Within HSE06+BSE, gallium(III) nitride (GaN) is found to have a refractive index at 589 nm including excitonic effects of 2.505. In experiments on GaN (P63mc), the refractive index is 2.4 (hexagonal). Within HSE06+BSE, CdZnAl3InO8 (space group Cm) is found to have a refractive index at 589 nm including excitonic effects of 1.948. germanium oxide (GeO2) (space group I4_1/amd) was studied in HSE06+BSE, where its refractive index at 589 nm including excitonic effects equals 1.934. As measured, GeO2 (amorphous) has a refractive index of 1.607 (at 589 nm). Ba2SrH3O3Br3 (space group R3) (+1% uniaxial strain along [11-20]) was studied in HSE06+BSE, where its refractive index at 589 nm including excitonic effects equals 1.917. Within HSE06+BSE, CsCl-type rubidium iodide (space group Pm-3m) is found to have a refractive index at 589 nm including excitonic effects of 1.997. In experiments on RbI (cubic, Fm-3m), the refractive index is 1.6474 (at 589 nm, 298 K). Within HSE06+BSE, ordered Ga0.25Al0.75N (space group C2/m) is found to have a refractive index at 589 nm including excitonic effects of 2.404. Within HSE06+BSE, LuAP (LuAlO3) (space group R-3c) is found to have a refractive index at 589 nm including excitonic effects of 2.036. Measurements on LuAlO3 (Pnma) find a refractive index of 1.94 (298 K, Ce-activated). Within HSE06+BSE, Sc2BaSnO6 (space group R3) is found to have a refractive index at 589 nm including excitonic effects of 2.132. Within G0W0+BSE, MgZnSe2 (space group R3m) (-1.2% biaxial strain in the (0001) plane) is found to have a refractive index at 589 nm including excitonic effects of 2.651. aluminum nitride (AlN) (-3.6% (10-10) biaxial strain, out-of-plane dimension fixed) was studied in HSE06+BSE, where its refractive index at 589 nm including excitonic effects equals 2.190. Measurements on unstrained AlN (P63mc) find a refractive index of 2.15 (at 413.3 nm). Within HSE06+BSE, GaAl2N3 (space group Imm2) (at a pressure of 9 GPa) is found to have a refractive index at 589 nm including excitonic effects of 2.271. When GaAl2N3 (alloy, P63mc) is measured, the refractive index is 2.211 (film, along c, prism coupling at 632.8 nm). zinc-blende MgSe (space group F-43m) was studied in HSE06+BSE, where its refractive index at 589 nm including excitonic effects equals 2.434. In experiments on MgSe (rock salt, Fm-3m), the refractive index is 2.44 (at 589 nm).